Simulation summary

Calculations on CsRb₂MgBr₅ (Immm, No. 71) with HISS yield a computed minimum direct energy gap of 5.507 eV.
With r2SCAN, we obtain for BaMgBiF(1 0 0) (P4/nmm, No. 129) (7.0 Å thick) a computed minimum direct energy gap of 0.797 eV. As measured, bulk BaMgBiF (LaOAgS-type (1111) tetragonal, P4/nmm) has a band gap of 0.9 eV (powder, diffuse reflectance).
Calculations on Cs2PoAt6 (Fm-3m) with r2SCAN+D3(BJ) yield a computed minimum direct energy gap of 1.575 eV.
With r2SCAN+rVV10, we obtain for LaHBr2 (P63/mmc) a computed minimum direct energy gap of 4.310 eV.
Calculations on Rb₂LiCoCl₆ (P-3m1, No. 164) with HSE06 yield a computed minimum direct energy gap of 3.708 eV.
With LDA, we obtain for MgBiO₃(11-20) (R-3, No. 148) (8.4 Å thick) a computed minimum direct energy gap of 1.282 eV.
Calculations on chalcopyrite ZnSiSb₂ with r2SCAN yield a computed minimum direct energy gap of 0.948 eV.
With LDA, we obtain for InAl₂As₃(0 1 0) (Pmn2₁, No. 31) (12.4 Å thick) a computed minimum direct energy gap of 1.301 eV.
With PBEsol+D3(BJ), we obtain for the (110) surface of Ga2PSb (I-42d) (8.2 Å film) (remark: doubtful: the result may owe much to the strain of another method's geometry) a computed minimum direct energy gap of 1.362 eV.
Calculations on Ca₄N₂BrI(11-20) (R-3m, No. 166) (5.6 Å thick) with rev-vdW-DF2 yield a computed minimum direct energy gap of 0.473 eV.
Calculations on bismuth oxyselenide(1 0 0) (C2/c, No. 15) (12.4 Å thick) with HSE06 yield a computed minimum direct energy gap of 2.311 eV.
Calculations on silver tellurite(0 0 1) (P2₁/c, No. 14) (10.8 Å thick) with HSE12s yield a computed minimum direct energy gap of 3.584 eV.